crystal; space group; measured; method; mean atomic volume at T = 300 K (r²SCAN, lattice vibrations included) [Å³ per atom]
SrSmAl3O7; Cmm2, no. 35; -; r2SCAN, at 300 K with vibrations; 13.29
NaGe3P3; Pmc21; volume = 22.51 Å³/atom (93 K, diffraction); r2SCAN, at 300 K with vibrations; 23.12
Cu2InBSe4; I-42m; -; r2SCAN, at 300 K with vibrations; 20.61
Dy3SnSe2; Immm, no. 71; -; r2SCAN+rVV10, at 300 K with vibrations; 25.76